Simulation summary

| compound | symmetry | system | theory | remark | result | observed |
|---|---|---|---|---|---|---|
| HfTi2VO8 | P2 | - | AM05 | - | max. atomic spin moment ms 0.709 Bohr magnetons | - |
| YScAlN3 | Imm2 | - | LDA | - | hole effective mass mh* harmonically averaged over directions 0.420 mₑ | - |
| GeScInS4 | R3m | - | r²SCAN | doubtful: it includes the strain energy of another functional's geometry | enthalpy of formation -1.1 eV atom⁻¹ | - |
| VSn2S6 | - | sheet, -1% biaxial strain in its plane | LDA | - | net spin moment 0.1 Bohr magnetons per atom | - |
| GeTiO4 | P312 | +0.5% (0001) biaxial strain | GGA-PBEsol | - | volume 22 Å³/atom | - |
| 4H-silicon carbide | P63mc | - | GW (G0W0@PBEsol) | - | computed band-gap energy 3.2 eV | band gap 3.2 eV (4H, scanning tunnelling spectroscopy) |
| HfZr3Se8 | P-4m2 | - | GGA-PBE | doubtful: it includes the strain energy of another functional's geometry | enthalpy of formation -1.1 eV atom⁻¹ | - |
| Sn2Re2S7Se | P3m1 | - | PBE+D3(BJ) | - | mass per unit volume 6.346 g/cc; avg. NN distance rNN 2.503 Å; a-axis lattice constant 3.432 Å; unit cell dimension c 23.43 Å; average distance from the Sn site to its 6 nearest neighbors 2.570 Å | - |
| Sc2BiSbSe4Te2 | - | free-standing 2D crystal | WC | doubtful | IP 4.4 eV | - |
| RbLiTa2O6 | R3 | using the KLiTa2O6 cell parameters | mBJ | - | hole effective mass mh* harmonically averaged over directions 1.880 mₑ | - |
| GdCoSn | Pnma | - | PBE+U | - | enthalpy of formation -0.4 eV atom⁻¹ | - |
| HfTi4N5 | R-3m | uniaxial strain ε = +0.75% along [11-20] | GGA-PBE | - | average lateral strain -0.175 % | - |
| ZrW2MoN4 | P3m1 | +1% uniaxial strain along [11-20] | GGA-PBEsol | - | volume 10 Å³/atom | - |
| Cd2Zn2S3Se | P3m1 | - | r²SCAN | - | conduction-band effective mass 0.16 mₑ | - |
| Ti2Pt2SiGe | P-4m2 | -1.6% (001) biaxial strain | GGA-PBE | - | a-axis lattice constant 4.133 Å; unit cell dimension c 12.14 Å; mass per unit volume 9.400 g/cc; avg. NN distance rNN 2.553 Å; minimum first-shell distance around Pt 2.531 Å; longest Pt bond length in the first coordination shell 2.596 Å | - |
| NaTl-type NaIn | - | - | PW91 | - | average DOS within approximately ±0.2 eV of the Fermi level 0.257 states/eV per atom; mean Fermi speed 7.334 10⁵ m/s | - |
| magnesium iodide | R-3m | -0.8% (0001) biaxial strain | PBE+D3(BJ) | - | a-axis lattice constant 4.091 Å; unit cell dimension c 20.64 Å; mass per unit volume 4.632 g/cc; avg. NN distance rNN 2.903 Å; minimum first-shell distance around I 2.903 Å; longest I bond length in the first coordination shell 2.903 Å | unstrained MgI2 (hexagonal, P-3m1): density 4.43 g/cm³ |
| RuAs4 | P21/c | -2% (100) biaxial strain | GGA-PBE | - | E(ε) − E(0) 9.369 meV per atom; mean biaxial stress (tension positive) -3.911 GPa | - |
| Pt4S3Se5 | P3m1 | -0.8% (0001) biaxial strain | PBE+D3(BJ) | - | a-axis lattice constant 3.671 Å; unit cell dimension c 19.18 Å; mass per unit volume 9.434 g/cc; avg. NN distance rNN 2.463 Å; minimum first-shell distance around S 2.426 Å; longest S bond length in the first coordination shell 2.428 Å | - |
| CoPt3GeSi3 | Pm | - | SevenNet-0 (machine-learned potential) | - | volume 15 Å³/atom | - |
| MoMnCdAl9 | P-6m2 | - | optB88-vdW | - | net spin moment 0.1 Bohr magnetons per atom | - |
| chalcopyrite-type zinc tin phosphide | - | - | GGA-PBE | - | lowest zone-center optical phonon frequency (negative if imaginary) 65.37 cm^-1 | - |
| Mn2SSe | P-6m2 | uniaxial strain ε = -1% along [1-100] | SevenNet-l3i5 (machine-learned potential) | doubtful: it relaxed to a cell whose proportions differ from the given one's by over 8% | E(ε) − E(0) 0.541 meV per atom; applied uniaxial stress (σ > 0 for tension) -0.967 GPa | - |
| Ni9Ga3C | P4/mmm | - | LDA | - | average DOS within approximately ±0.4 eV of the Fermi level 0.696 states/eV per atom | - |
| SnSb2Se2Te2 | R-3m | +1.6% biaxial strain in the (0001) plane | GGA-PBEsol | doubtful | E(ε) − E(0) 2.638 meV per atom | - |
| TiVO4 | Cmmm | - | WC | - | enthalpy of formation -3.0 eV atom⁻¹ | - |
| Cu2PI | R-3m | using the Mn2PI cell parameters | GGA-PBE | - | average DOS within approximately ±0.2 eV of the Fermi level 0.532 states/eV per atom; mean Fermi speed 6.550 10⁵ m/s | - |
| Y2ScNbO7 | Cm | -2.4% (010) biaxial strain | r²SCAN | - | computed minimum direct energy gap 4.659 eV | - |
| NbW2 | I4/mmm | +1.6% (001) biaxial strain | GGA-PBE | - | average DOS within approximately ±0.2 eV of the Fermi level 0.426 states/eV per atom; E(ε) − E(0) 11.19 meV per atom; mean biaxial stress (tension positive) 7.018 GPa | - |
| In3PAsSb | Cm | +2.25% biaxial strain in the (001) plane | GGA-PBE | - | volume 31 Å³/atom | - |
| MoHf2C3 | P63mc | - | GGA-PBE | - | net spin moment 0.1 Bohr magnetons per atom | - |
| ScHO2 | Cmc21 | - | rev-vdW-DF2 | - | enthalpy of formation -2.8 eV atom⁻¹ | ScHO2 (orthorhombic): formation enthalpy -1093.3 kJ/mol, or -2.8328 eV/atom (298 K) |